r²SCAN gives SrZrRuO$_{6}$ in P$\bar{3}$1c a magnetisation μ$_{0M}$ of 0.18 T and a spin polarization P at the Fermi energy of 100 %.
r²SCAN gives Li2V3WN6 in C2/m a magnetisation μ$_{0M}$ of 0.085 T and a spin polarization P at the Fermi energy of -38 %.
r²SCAN+rVV10 gives AgSnSiSe$_{4}$ in I$\bar{4}$ a magnetisation μ$_{0M}$ of 0.035 T and a spin polarization P at the Fermi energy of -11 %.
r²SCAN predicts that NpAm(PO$_{4}$)$_{2}$ in P$\bar{1}$ has a magnetisation μ$_{0M}$ of 0.79 T and a spin polarization P at the Fermi energy of 100 %.
r²SCAN predicts that Sr2GdTaO6 in C2/m has a magnetisation μ$_{0M}$ of 0.57 T.
When VFeCoSi (alloy, Fm-3m) is measured, the saturation moment per atom is 0.525 μB (film, 10 K, saturation magnetisation). r²SCAN gives VFeCoSi in F$\bar{4}$3m a magnetisation μ$_{0M}$ of 0.52 T and a spin polarization P at the Fermi energy of 89 %.
r²SCAN gives Ba$_{6}$PdAg$_{3}$ in P2$_{1}$/c a magnetisation μ$_{0M}$ of 0.010 T and a spin polarization P at the Fermi energy of -7 %.
r²SCAN+U gives FeCr2Ti3(PO4)6 in P1 a magnetisation μ$_{0M}$ of 0.31 T.
r²SCAN predicts that WCoPt$_{6}$ in C2/m has a magnetisation μ$_{0M}$ of 0.23 T and a spin polarization P at the Fermi energy of 2 %.
r²SCAN gives V$_{6}$W$_{3}$Mo in P2$_{1}$/m a magnetisation μ$_{0M}$ of 0.11 T and a spin polarization P at the Fermi energy of -24 %.
r²SCAN predicts that LiEuTiO$_{4}$ in Pbcm has a magnetisation μ$_{0M}$ of 0.86 T.
r²SCAN+U gives AgNiPdF$_{6}$ in P4$_{2}$nm a magnetisation μ$_{0M}$ of 0.098 T and a spin polarization P at the Fermi energy of -100 %.